crystal, space group, system, theory, remark, result, observed
Zr3Ta4C7, Cm, "point defect Hf(Zr) (site 2 of 3), 1 in 9", r²SCAN, -, a-axis lattice constant 5.580 Å; cell parameter along the b axis 3.221 Å; c 18.54 Å; average distance from the dopant site to its 6 nearest neighbors 2.308 Å; volume change per atom -0.210 %, -
Fe3Pt4Cu, P4/mmm, "point defect Mn(Fe) (site 2 of 2), 8.33% Mn", PBEsol, -, a-axis lattice constant 2.714 Å; c 14.56 Å; average distance from the dopant site to its 12 nearest neighbors 2.669 Å; volume change per atom 0.341 %, -
WMo3Se5Te3, P1, "point defect I(Te) (next to 2 Mo and 1 W), 1 in 6", r²SCAN+D3(BJ), -, a-axis lattice constant 3.381 Å; cell parameter along the b axis 5.850 Å; c 13.93 Å; average distance from the dopant site to its 3 nearest neighbors 2.753 Å; volume change per atom -0.058 %, -
Ga2Al2As3Sb, Cm, -, PBEsol, -, a-axis lattice constant 7.086 Å; cell parameter along the b axis 4.103 Å; c 13.61 Å; crystallographic density Dx 4.602 g/cm3; mean nearest-neighbour (NN) spacing 2.478 Å; Sb–neighbour distance averaged over the 4 closest atoms 2.602 Å, -
Cd2InSbO6, R3, -, r²SCAN, -, a-axis lattice constant 5.561 Å; c 14.10 Å, -
InNbO4, Pnc2, -, r²SCAN, -, a-axis lattice constant 5.200 Å; cell parameter along the b axis 4.831 Å; c 5.808 Å, -
LaScC, Pmmn, "Y substituting for La, 1 in 12", r²SCAN, -, a-axis lattice constant 3.557 Å; cell parameter along the b axis 4.624 Å; c 8.424 Å; average distance from the dopant site to its 2 nearest neighbors 2.419 Å; volume change per atom -1.034 %, -
Sn3Si8C3, Cm, -, PBEsol, -, a-axis lattice constant 5.919 Å; cell parameter along the b axis 3.420 Å; c 24.70 Å, -
MnAuO3, P-1, "H substituting for O (next to 1 Au and 2 Mn), 1 in 18", HSE06, not the ground state, a-axis lattice constant 4.434 Å; cell parameter along the b axis 6.019 Å; c 5.051 Å; volume change per atom 1.376 %, -
InP, P63/mmc, -, r²SCAN, -, a-axis lattice constant 3.855 Å; c 6.553 Å; crystallographic density Dx 5.740 g/cm3; mean nearest-neighbour (NN) spacing 2.764 Å; In–neighbour distance averaged over the 6 closest atoms 2.764 Å, "InP (zincblende, F-43m): density = 4810 kg/m³, or 4.81 g/cm³ (298 K)"
Na2MgIrO4, P2/m, "point defect F(O) (6-fold site), 1 in 16", r²SCAN, -, a-axis lattice constant 5.255 Å; cell parameter along the b axis 3.137 Å; c 5.539 Å; average distance from the dopant site to its 6 nearest neighbors 2.282 Å; volume change per atom 0.355 %, -
AlICl6, P21, "point defect Br(I), 1 in 6", r²SCAN+D3(BJ), -, a-axis lattice constant 6.052 Å; cell parameter along the b axis 10.89 Å; c 7.000 Å; average distance from the dopant site to its 2 nearest neighbors 2.197 Å; volume change per atom -0.967 %, -
Rh2Pd, I4/mmm, "Cu substituting for Rh, 1 in 18", r²SCAN, -, a-axis lattice constant 2.709 Å; c 11.51 Å; average distance from the dopant site to its 12 nearest neighbors 2.678 Å; volume change per atom -0.424 %, -
HfTe3, P21/m, -, r²SCAN+rVV10, -, a-axis lattice constant 5.898 Å; cell parameter along the b axis 3.900 Å; c 10.18 Å, "a = 5.88, b = 3.9, c = 10.063 Å (monoclinic ZrSe3-type, 295 K, powder XRD, on the paper's own axes)"
TaRh, Pmma, -, PBEsol, -, a-axis lattice constant 13.62 Å; cell parameter along the b axis 2.839 Å; c 4.778 Å; crystallographic density Dx 15.31 g/cm3; mean nearest-neighbour (NN) spacing 2.736 Å; minimum nearest-neighbour distance 2.727 Å, -
ZnO, P3m1, "Li substituting for Zn, 1 in 18", r²SCAN, -, a-axis lattice constant 3.228 Å; c 5.213 Å; average distance from the dopant site to its 4 nearest neighbors 1.972 Å; volume change per atom -1.037 %, -